Calculated properties

r²SCAN predicts that tetragonal Mn4Fe3Ni in P4/mmm (remark: doubtful: the cells may be in different spin or electronic states, so their differences needn't come from the stated change) has a net magnetic moment of 2.1 μB/atom.
MS1 gives tetragonal Ni5Li in P4/mmm a net magnetic moment of 0.6 μB/atom.
rVV10 gives CeCoSi2 in Cmcm a net magnetic moment of 0.1 μB/atom.
BEEF-vdW gives monoclinic Cr2TiNbHf2N6 in C2 a net magnetic moment of 0.4 μB/atom.
HSE06 predicts that cubic CoMn in Pm-3m has a net magnetic moment of 2.9 μB/atom.
r²SCAN+rVV10 gives rhombohedral TiVO3 in R3c (remark: not the ground state) a net magnetic moment of 0.6 μB/atom.
HSE06 gives cubic CrFeCoPb in F-43m (remark: doubtful: the cells may be in different spin or electronic states, so their differences needn't come from the stated change) a net magnetic moment of 0.8 μB/atom.
PBEsol+SOC gives monoclinic CaMgFe4O6 in C2/m a net magnetic moment of 1.3 μB/atom.
r²SCAN predicts that rhombohedral SrVO2 in R-3m (remark: not the ground state) has a net magnetic moment of 0.7 μB/atom.
r²SCAN+rVV10 predicts that trigonal RbNiPF6 in P3 has a net magnetic moment of 0.2 μB/atom.
r²SCAN predicts that trigonal HfMn2O6 in P-31m (remark: not the ground state) has a net magnetic moment of 0.7 μB/atom.
r²SCAN gives tetragonal Rh6CuNiAl4 in I4/mmm (-2.25% (100) biaxial strain) a net magnetic moment of 0.2 μB/atom.
optB86b-vdW predicts that rhombohedral LaFeO3 in R-3c has a net magnetic moment of 0.7 μB/atom. When LaFeO3 (orthorhombic perovskite, Pnma) is measured, the saturation moment per atom is 0.0088 μB (single crystal, in a saturating field, weak ferromagnetic moment of canted antiferromagnet, bulk).
PBEsol predicts that tetragonal PdCo8 in I4/mmm ((001) in-plane biaxial strain of +3%, no out-of-plane cell relaxation) has a net magnetic moment of 1.5 μB/atom.
HISS gives Cu3Co4Ge2 in P-3m1 a net magnetic moment of 0.9 μB/atom.
PBEsol+SOC gives cubic spinel ZnV2O4 (remark: not the ground state) a net magnetic moment of 0.6 μB/atom.
SCAN predicts that trigonal CaMn2As2 in P-3m1 (remark: not the ground state) has a net magnetic moment of 2.0 μB/atom.
PBEsol+SOC gives Cu3Au-type Ni3In a net magnetic moment of 0.2 μB/atom.
BLYP gives LiMgPdSn-type MnFeCoSi a net magnetic moment of 1.0 μB/atom. When it is measured, the saturation moment per atom is 1.025 μB (5 K, SQUID magnetometry).
PBEsol+SOC predicts that tetragonal FeCo2GaC in P4/mmm has a net magnetic moment of 0.2 μB/atom.
r²SCAN predicts that tetragonal MgTi2Pd3 in P4/mmm (in the MgSc2Pd3 lattice) has a net magnetic moment of 0.3 μB/atom.
HSE06 predicts that tetragonal Pd4Ni in I4/mmm (-2% [110] uniaxial strain) has a net magnetic moment of 0.5 μB/atom.
PBEsol gives L12 Pt3Fe in Pm-3m a net magnetic moment of 1.1 μB/atom. When Fe0.25Pt0.75 (alloy, Fm-3m) is measured, the saturation moment per atom is 0.94 μB (4.2 K, magnetization).
PBEsol gives CoPt2Ni2 in I4mm a net magnetic moment of 0.8 μB/atom.